Calculated properties

formula & symmetry & system & theory & remark & result & lab value \\
\hline
Mg2YAg3 & P4/mmm & - & GGA-PBEsol & - & ΔE_f -0.26 eV atom⁻¹ & - \\
Mn2InSn & P4/mmm & - & PBEsol+SOC & not the ground state & magnetic moment 1.47 μB per atom & - \\
Sr2SnSe3 & P-3m1 & - & AM05 & - & computed band gap E_g 1.30 eV & - \\
Hg2Ge2Sb3As & C2 & - & r²SCAN & - & D(E) averaged from about 0.2 eV below to about 0.2 eV above E_F 0.040 states/eV per atom & - \\
Sc2Cu3Zn & P-3m1 & lattice parameters set to Sc2Ir3Zn values & r²SCAN & - & computed band gap E_g 0.00 eV & - \\
MgZn3S4 & P3m1 & - & r²SCAN & - & volume 20.3 Å³ per atom & - \\
MgZr3 & I4/mmm & - & PET-MAD-S 1.6 (machine-learned potential) & - & lowest zone-center optical phonon frequency (negative if imaginary) 83.42 1/cm & - \\
NaBiOTe & P4/nmm & - & HSE & - & effective mass of electrons 0.19 m_0 & - \\
InAl2P2As & I-4m2 & - & MS2 & - & computed band gap E_g 1.82 eV & - \\
AlBN2 & Pmn21 & at 16 GPa & vdW-DF3-opt1 & - & computed band gap E_g 4.07 eV & - \\
PbCdSn2Se4 & P2/m & +0.75% uniaxial deformation along [100] & HISS & - & computed band gap E_g 0.00 eV & - \\
Pb4Se2STe & Cm & +2% uniaxial strain along [001], other dimensions held & PET-MAD-S 1.6 (machine-learned potential) & - & lowest zone-center optical phonon frequency (negative if imaginary) 21.82 1/cm & - \\
AlGa3N2As2 & P3m1 & at 4 GPa & r2SCAN+D3(BJ) & - & volume 15.6 Å³ per atom & - \\
SrAl2O4 & Fd-3m & - & HSE & - & computed band gap E_g 4.96 eV & SrAl2O4 (P21): band gap = 6.5 eV \\
B19 TiPd & Pmma & +2.25% shear strain between [001] and [100] & GGA-PBEsol & - & lowest zone-center optical phonon frequency (negative if imaginary) 78.30 1/cm & - \\
NaBHfO4 & I-4 & lattice parameters set to NaBTiO4 values & r²SCAN & - & computed band gap E_g 5.17 eV & - \\
stannite Cu2CdGeSe4 & - & uniaxial ε_[100] = +1.6%, ε_⊥ = 0 & r2SCAN+D3(BJ)-ATM & - & strain energy 1.606 meV atom⁻¹; σ_uniaxial (tensile > 0) 1.395 GPa & - \\
SrPb3S4 & R-3m & uniaxial ε_[1-100] = +1%, ε_⊥ = 0 & GGA-PBEsol & without LO-TO splitting & ω_max(Γ) 242 1/cm & - \\
La2Pd2PSbO2 & P4mm & lattice parameters set to La2Pd2PAsO2 values & GGA-PBEsol & without LO-TO splitting & ω_max(Γ) 395 1/cm & - \\
NbRh7 & Fm-3m & - & HSE & - & computed band gap E_g 0.00 eV & - \\
Li3SbSe4 & P-43m & - & GGA-PBEsol & - & ΔE_f -0.67 eV atom⁻¹ & - \\
YAsTe & P4/nmm & at p = 4.5 GPa & vdW-DF2 & - & volume 26.0 Å³ per atom & - \\
Ir2ZnGe & Fm-3m & lattice parameters set to Ni2ZnGe values & GGA-PBEsol & - & D(E) averaged from about 0.2 eV below to about 0.2 eV above E_F 0.347 states/eV per atom; ⟨v_F⟩ 4.167 10⁵ m/s; direction-averaged Drude plasma frequency 5.574 eV; mean ρ_0 × λ over crystal directions 14.30 10⁻¹⁶ Ω m² & - \\
RbCaSbI6 & P312 & - & PET-OMAD-S (machine-learned potential) & - & lowest zone-center optical phonon frequency (negative if imaginary) 10.36 1/cm & - \\
InAl4Sb5 & I-4m2 & - & MACE-MPA-0 (machine-learned potential) & - & bulk modulus B_0 50 GPa & - \\
C38-type MnAlGe & - & - & r²SCAN & without LO-TO splitting & ω_max(Γ) 344 1/cm & - \\
Cu3Ag & I4/mmm & - & r2SCAN+rVV10 & - & volume 12.8 Å³ per atom & - \\
rock salt TiC & Fm-3m & - & r2SCAN-L & - & D(E) averaged from about 0.2 eV below to about 0.2 eV above E_F 0.137 states/eV per atom & - \\
orthorhombic LaInO3 & - & -1.5% uniaxial deformation along [100] & r2SCAN+D4 & - & mean clamped-ion dielectric constant 4.472; direction-averaged n(0) 2.115 & - \\
GaAlP2 & Pmn2_1 & - & PET-OMat-S (machine-learned potential) & - & ΔE_f -0.52 eV atom⁻¹ & - \\
RhGaS & Pmn21 & +1% uniaxial strain along [010] & HSE & - & lowest zone-center optical phonon frequency (negative if imaginary) 85.57 1/cm & - \\
Ta3Co & P4/mmm & - & PET-OMat-S (machine-learned potential) & - & ΔE_f -0.06 eV atom⁻¹ & - \\